Q: What does an optimally tuned hybrid (PBE-based) give for zinc-blende ZnTe?
A: The tuned fraction of short-range exact exchange is 31.1 % and the spread of the Wannier function used for tuning is 3.74 Å².

Q: What does r²SCAN give for a Tl8Ti8W7TeO40F8(010) slab [C2, No. 5] (remark: may be polar)?
A: The surface energy γ is 0.69 J m-2.

Task: estimate the PBEsol result for Ta8Sn [I4/mmm, No. 139].
Answer: magnetic moment per atom 0.00 μB/atom

Task: estimate the r²SCAN result for a GdTl(110) slab [P4/mmm, No. 123].
Answer: non-dissociative H2O adsorption energy with the r2SCAN functional -0.86 eV

Task: estimate the HSE06 result for La3NdO6 [R-3, No. 148].
Answer: D_calc 6.04 g/cm³ and formation energy with respect to competing phases 19 meV atom⁻¹

Task: estimate the HSE06 result for Sr5Ga6O14 [P21/c, No. 14].
Answer: calculated band gap 4.81 eV

Task: estimate the r²SCAN result for Co5Si3 [P63/mcm, No. 193].
Answer: volume 10.9 Å³ per atom

Task: estimate the G₀W₀@r2SCAN result for LiSi2N3 [Cmc21, No. 36] (atoms: as cut).
Answer: calculated Eg^G₀W₀ 7.43 eV
In the lab, it shows an optical gap of 6.4 eV (the energy of exciton creation, at an unstated temperature, by diffuse reflectance).

Q: What does HSE06 give for BaSiN2 [Cmce, No. 64]?
A: The HSE06 bulk modulus is 101 GPa, the shear modulus calculated with the HSE06 hybrid functional is 39 GPa and the HSE06 Young's modulus is 104 GPa.

Q: What does r2SCAN+rVV10 give for PbCuO2Cl [Cmcm, No. 63]?
A: The volume is 17.4 Å³ per atom.

Q: What does r²SCAN give for a N interstitial (N_i) in Sc3SeS2 [Immm, No. 71]?
A: The N–host binding energy for a single guest atom is 0.61 eV, the partial atomic volume of a single added N atom is 21.2 Å^3 and the M_tot(host cell + one N atom) − M_tot(host cell) is 0.00 Bohr magnetons.

Task: estimate the r²SCAN result for V4SiC2 [Cmcm].
Answer: bulk elastic modulus 242 GPa